Calculated properties

DFT (r2SCAN) gives a Pb dopant on a Sn site in tetragonal Ni$_2$AuSn (No. 139) (substituted fraction x = 1/8) a density of states within about 0.4 eV of the Fermi level of 0.549 states/eV per atom.
r2SCAN+D3(BJ) gives a neutral vacancy on the W sublattice in tungstenite (WS$_2$) (No. 194) (24 atoms per supercell) a mean outward shift of the defect site's first shell of neighbours of 0.017 Å and a largest shift of a host atom of 0.095 Å.
DFT (PBEsol) predicts that a (0 1 0) slab of monoclinic Pd$_3$AgTe (No. 11) (4.7 Å thick film) has a surface energy of 0.95 J/m².
PET-MAD-S 1.6 (machine-learned potential) gives an Al dopant on a Ge site in triclinic Hf$_3$Ge (No. 1) (substituted fraction x = 1/8) a substitution energy of 1.32 eV.
rev-vdW-DF2 gives trigonal Pt$_2$PdSe$_6$ (No. 162) a density of states within about 0.2 eV of the Fermi level of 0.301 states/eV per atom.
HISS gives hexagonal MoTe$_2$ (No. 186) a calculated band gap of 1.34 eV. In the lab, MoTe2 (phase not stated) shows a band gap of 1.0 eV (approximate).
hybrid DFT (HSE06) gives a neutral vacancy on the Sc sublattice (site 3 of 3) in trigonal Sc$_3$HfSn$_2$C$_2$ (No. 156) (32-atom supercell, referenced to the pure elements) (remark: doubtful: it includes the strain energy of another functional's geometry) a defect formation energy of 5.29 eV.
HSE12s gives tetragonal AgCu$_5$Zn$_4$ (No. 123) a density of states within about 0.2 eV of the Fermi level of 0.212 states/eV per atom.
DFT (PBEsol) gives the (111) surface of Mg2Rh6C (Fm-3m) (18.1 Å film) a calculated band gap of 0.00 eV.
MACE-MPA-0 (machine-learned potential) predicts that triclinic CoPt$_2$Cu$_4$ (No. 1) has a bulk modulus of 165 GPa.
DFT (r2SCAN) predicts that hexagonal SrMg$_5$ (No. 191) has an energy of formation of -0.05 eV per atom.
hybrid DFT (HSE06) gives a Sn dopant on a Sb site (5-fold site) in tetragonal Sr$_2$MgIr$_4$Sb$_3$ (No. 115) (substituted fraction x = 1/12) a density of states within about 0.4 eV of the Fermi level of 0.386 states/eV per atom.
DFT (PBEsol) gives Zr3Ir (Pm-3n) a volume of 19.1 Å³ per atom. Experiment gives Zr3Ir (I-42m) a volume of 20.59 Å³/atom (diffraction).
DFT (PBEsol) gives W substituting for Sb in Cu3SbS4 (Pmn21) (1 in 4) a density of states within about 0.4 eV of the Fermi level of 0.296 states/eV per atom.
r2SCAN+rVV10 predicts that PbClBr (Pnma) has a calculated smallest direct gap of 4.041 eV.
hybrid DFT (HSE06) predicts that a (0 0 1) slab of tetragonal Na$_4$UO$_5$ (No. 87) (9.2 Å thick film) has an electron affinity of 1.10 eV.